Simulation summary

Within DFT (PBEsol), a (10$\bar{1}$0)-oriented HfNi$_{2}$Sb surface (P6$_{3}$/mmc) (3.6 Å thick film) is found to have a surface energy per unit area of 2.40 J/m².
Ga$_{4}$B$_{2}$Sb$_{5}$P (P1) was studied in PET-MAD-S 1.6 (machine-learned potential), where its bulk modulus B equals 67 GPa.
a (001)-oriented NaCl-type hafnium(IV) carbide surface (9.3 Å thick film) was studied in DFT (PBE), where its surface energy per unit area equals 1.75 J/m². Experiment gives HfC (phase not stated) a mean surface energy of 2.13 J/m² (1723 K, multiphase equilibrium).
BaNiS2 (P4/nmm) was studied in PET-OMat-S (machine-learned potential), where its formation energy equals -1.19 eV/atom.
Within DFT (r2SCAN), a neutral O vacancy (V$_{\mathrm{O}}$) (5-fold site) in orthorhombic potassium metaniobate (30-site supercell) is found to have a mean outward relaxation of the nearest neighbours around the defect of 0.075 Å and a maximum atomic displacement in the host lattice of 0.161 Å.
A neutral C vacancy (V$_{\mathrm{C}}$) (next to 6 Zr) in Zr$_{3}$NbC$_{4}$ (R$\bar{3}$m) (32-atom supercell, referenced to the pure elements) was studied in PET-MAD-S 1.6 (machine-learned potential), where its defect formation energy equals 1.25 eV.
Within HSE06@PBE, Rb$_{4}$IrAuC$_{4}$ (P$\bar{3}$m1) (remark: doubtful: the k-mesh, or the interpolation on it, may be too coarse) is found to have a calculated minimum vertical band gap of 1.150 eV.
The (100) surface of orthorhombic MnCoSi (Pnma) (11.4 Å film) was studied in DFT (PBE), where its surface energy per unit area equals 2.16 J/m².
Ga$_{3}$Al$_{2}$As$_{4}$Sb (Imm2) was studied in PET-OMAD-S (machine-learned potential), where its Hill shear modulus equals 34.58 GPa and its Hill Young's modulus E$_{H}$ equals 87.02 GPa.
Within WC, the (100) surface of ZrO2 (P42/nmc) (7.2 Å film) (remark: doubtful: it includes the strain energy of another functional's geometry) is found to have a surface energy per unit area of 1.15 J/m². As measured, ZrO2 (tetragonal, P42/nmc) has a mean surface energy of 0.9 J/m² (powder, nanostructure, surface enthalpy, nanocrystalline, area from XRD crystallite size, oxide melt solution calorimetry).
Within DFT (PBEsol), Sb on the Se site (Sb$_{\mathrm{Se}}$) (3-fold site) in a sheet of Bi$_{2}$Se$_{3}$ (dibismuth triselenide) (4.76% Sb doping) is found to have a geometric thickness (center to center of the outermost atoms) of 7.374 Å, a ⟨d$_{NN}$⟩ (dopant site, 3-fold coordination) of 3.001 Å and a per-atom area change ΔA/A$_{0}$ of 0.130 %.
Within DFT (PBEsol), a (001)-oriented rock-salt titanium(IV) carbide surface (17.2 Å thick film) is found to have an electron work function of 4.57 eV. As measured, the (001) surface of TiC (Fm-3m) has a work function of 3.8 eV ((001) face, experiment quoted from Oshima et al.).